Calculated properties

trigonal HfV3Al2C2 (P3m1) / r²SCAN / volume 13 Å³/atom
orthorhombic PbHgSeTe (Pmm2) / PBEsol / volume 37 Å³/atom
SrZrTeO6 (P312) / PBE0 / volume 15 Å³/atom
monoclinic Mg2TaN3 (C2/c), +0.75% uniaxial strain along [010] / HSE06 / volume 12 Å³/atom
orthorhombic molybdenum diarsenide (Cmc21) / rMS-RPBEl / volume 17 Å³/atom [observed: MoAs2 (C2): volume = 16.77 Å³/atom (diffraction)]
monoclinic Ta4W3Ru (C2/m) / MACE-MPA-0 (machine-learned potential) / volume 17 Å³/atom
orthorhombic Sr2Cu3O5 (Cmmm), -1.6% uniaxial strain along [100] / r²SCAN / volume 13 Å³/atom
tetragonal Sr4CaZn (P4/mmm), -3.6% biaxial strain in the (001) plane / r²SCAN+SOC / volume 43 Å³/atom
tetragonal Li5PSe (P4/mmm) / r²SCAN / volume 15 Å³/atom
Na5AgAs2S8 (Pm), +0.75% uniaxial strain along [010] / r²SCAN / volume 26 Å³/atom
orthorhombic LuInS3 (Cmc21) / LDA / volume 23 Å³/atom
triclinic La4CoNi3O10 (P-1) / HSE06 / volume 13 Å³/atom
CuCoSn4 (I422) / PET-OMat-S (machine-learned potential) / volume 20 Å³/atom
monoclinic Ba2Hg2PBiO (Cm) / r²SCAN (remark: doubtful: the cells may differ in a second way, such as a distortion that only some of them made, so their differences needn't come from the stated change) / volume 30 Å³/atom
tetragonal Cs5AuO2Te (P4/mmm) / LAK / volume 40 Å³/atom
In7GaP5Sb3 (R3m) / r²SCAN / volume 28 Å³/atom
monoclinic Ti3Te4 (C2/m) / PBEsol / volume 23 Å³/atom
triclinic Li7Al (P-1) / LDA / volume 17 Å³/atom
Sc5As4S (I4/mmm) / HSE06 / volume 20 Å³/atom
orthorhombic In2BSbAs2 (Imm2), -1% uniaxial strain along [100] / PET-MAD-S 1.6 (machine-learned potential) / volume 25 Å³/atom
trigonal SnSb4Te7 (P-3m1) / rev-vdW-DF2 / volume 33 Å³/atom
hexagonal ruthenium monosilicide (P63/mmc) / r²SCAN / volume 14 Å³/atom
triclinic CH3N3O2S (P-1), at 1.5 GPa / rVV10 / volume 10 Å³/atom [observed: CH3N3O2S (P-1) at ambient pressure: volume = 11.45 Å³/atom (120 K, diffraction)]
1T-MoS2 (P-3m1), at 1 GPa / r²SCAN+D3(BJ) / volume 17 Å³/atom [observed: MoS2 (R3m) at ambient pressure: volume = 17.73 Å³/atom (diffraction)]
Cu4Zr2Te5S (Cm), +3% biaxial strain in the (001) plane / r²SCAN / volume 25 Å³/atom
tetragonal ordered InP0.4As0.6 (I-4m2), -0.8% biaxial strain in the (110) plane / PET-OMat-S (machine-learned potential) / volume 28 Å³/atom
body-centered cubic argon / r²SCAN+D3(BJ) / volume 38 Å³/atom
In3NP2 (P3m1) / r²SCAN / volume 22 Å³/atom
tetragonal Sr2CaNAs (P4/mmm) / PBEsol / volume 24 Å³/atom
tetragonal CuIn2SbSe2 (I-4m2) / HSE06 / volume 28 Å³/atom
orthorhombic Au4Ag3 (Immm) / PBEsol / volume 17 Å³/atom
cubic Hf3AuN (Pm-3m) / PBEsol / volume 16 Å³/atom